Crystal	Space group	System	lab value	Functional	VRH Poisson's ratio	Polycrystalline longitudinal elastic wave velocity vl [km/s]	Transverse acoustic velocity vT in polycrystalline form [km/s]	Debye temperature (elastic) [K]
fluorite-type mercury difluoride	-	on the lattice of CdF2	-	PBE	0.429	4.046	1.424	201.0
cubic PbTiO3	Pm-3m	-	PbTiO3 (tetragonal perovskite, P4mm): Poisson's ratio = 0.2; PbTiO3 (P4mm): Debye temperature = 337 K (polycrystal, calorimetric, specific heat)	PBE	0.277	6.052	3.361	480.0